First-principles data

crystal & space group & case & theory & remark & result & experiment \\
\hline
Ti$_6$RhNi$_5$(100) slab & C2/m & 12.7-Å-thick slab & r²SCAN & doubtful: it includes the strain energy of another functional's geometry & surface formation energy 1.99 J m⁻² & - \\
Tl$_2$BiAsTe$_4$ & P2/m & Ge incorporated on the As sublattice, 1/4 substitution & LDA & - & theoretical energy gap between occupied and unoccupied states 0.000 eV & - \\
LaZnPS & R-3m & (11-20) surface, 4.3 Å film & GGA-PBEsol & - & E$_{vac}$ − E$_{CBM}$ 2.91 eV & - \\
CuC$_4$N$_2$H$_4$Cl$_2$ & - & neutral Cl vacancy in a sheet, 26-atom simulation cell, with respect to the elemental phases & r²SCAN & - & formation energy 1.50 eV & - \\
Ba8La & I4/mmm & neutral Ba vacancy (next to 10 Ba and 2 La), 27-atom cell & WC & - & D(E) averaged from about 0.4 eV below to about 0.4 eV above E$_F$ 1.469 states/eV per atom & - \\
scheelite-type praseodymium arsenate(001) slab & - & 11.5-Å-thick slab & PBEsol+SOC & - & largest local spin magnetic moment μ$_{spin}$ 1.867 Bohr magnetons; largest orbital moment magnitude on any atom 1.460 Bohr magnetons & - \\
MgIrP & Pnma & (100) surface, 9.5 Å film & MGGAC & - & theoretical bandgap 0.00 eV & - \\
Ti$_5$AlSb$_2$(101) slab & I4/mcm & 4.6-Å-thick slab & GGA-PBEsol & - & work function 4.01 eV & - \\
Sr$_2$ZnSeO$_6$ & Fm$\bar{3}$m & - & MACE-MPA-0 (machine-learned potential) & - & formation energy from the elements -1.93 eV/atom & - \\
BiSb$_2$Te$_3$ & P$\bar{3}$m1 & - & PBEsol0 & doubtful & theoretical largest spacing between adjacent energy levels near the Fermi level 0.322 eV; theoretical energy gap between occupied and unoccupied states 0.322 eV & - \\
Ti$_2$IrSi$_2$ & P4/mbm & Co incorporated on the Ir sublattice, 1/8 substitution & GGA-PBEsol & - & D(E) averaged from about 0.4 eV below to about 0.4 eV above E$_F$ 0.536 states/eV per atom & - \\
Ca$_4$Hf$_4$O$_{11}$ & Pm & La incorporated on the Hf sublattice (6-fold site), 1/8 substitution & SevenNet-0 (machine-learned potential) & - & substitution energy E$_{sub}$ -0.09 eV & - \\
tin diselenide (SnSe$_2$) & R$\bar{3}$m & ultrathin sheet, 3L & LDA & - & E$_{vac}$ − E$_{CBM}$ 5.75 eV & SnSe2 (P-3m1): electron affinity 5.18 eV (n-type) \\
Cd$_2$HgSeTe$_2$ & Cm & neutral antisite Cd on the Hg sublattice, 36-atom simulation cell, with respect to the elemental phases & LDA & doubtful: it includes the strain energy of another functional's geometry & formation energy -0.49 eV & - \\
InGa$_2$PSb$_2$(010) slab & Cm & 6.4-Å-thick slab & r²SCAN & - & E$_{vac}$ − E$_{CBM}$ 4.54 eV & - \\
Pb$_5$Sn$_2$S$_7$ & P$\bar{1}$ & - & PET-OMat-S (machine-learned potential) & without LO-TO splitting & maximum zone-center phonon frequency (no LO-TO splitting) 211 1/cm & - \\
vanadyl molybdate (VMoO$_5$) & P4/n & Fe incorporated on the vanadium sublattice, 1/4 substitution & rVV10 & doubtful: the moment doesn't fit the electron count, so bands are partly filled on this k-mesh & D(E) averaged from about 0.4 eV below to about 0.4 eV above E$_F$ 0.171 states/eV per atom; spin polarization near E$_F$ 35.90 %; total magnetic moment per cell 6.772 Bohr magnetons; largest local spin magnetic moment μ$_{spin}$ 3.510 Bohr magnetons & - \\
SrIrGaO$_6$(11$\bar{2}$0) slab & P312 & 10.3-Å-thick slab & LDA & doubtful: it includes the strain energy of another functional's geometry & surface formation energy 1.01 J m⁻² & - \\
CoPTe(001) slab & P2$_1$3 & 5.8-Å-thick slab & LDA & - & E$_{vac}$ − E$_{CBM}$ 4.75 eV & - \\
Cd3HgSe2Te2 & Cmm2 & Sb substituting for Te, 1 in 8 & mBEEF & doubtful: it includes the strain energy of another functional's geometry & substitution energy E$_{sub}$ 1.55 eV & - \\
Y$_2$VIr$_3$ & R$\bar{3}$m & neutral antisite Y on the Ir sublattice, 24 atoms per supercell & r²SCAN-L & - & D(E) averaged from about 0.4 eV below to about 0.4 eV above E$_F$ 0.631 states/eV per atom & - \\
Ni$_3$Fe(110) slab & P4/mmm & 3.5-Å-thick slab & GGA-PBEsol & - & work function 4.87 eV & - \\
orthorhombic silver aluminate & - & - & v2-sregTM & - & theoretical largest spacing between adjacent energy levels near the Fermi level 0.926 eV; theoretical energy gap between occupied and unoccupied states 0.926 eV & band gap 2.95 eV (powder) \\
La$_4$NP$_2$Bi & Cmcm & - & HSE & doubtful: it includes the strain energy of another functional's geometry & formation energy from the elements -1.55 eV/atom & - \\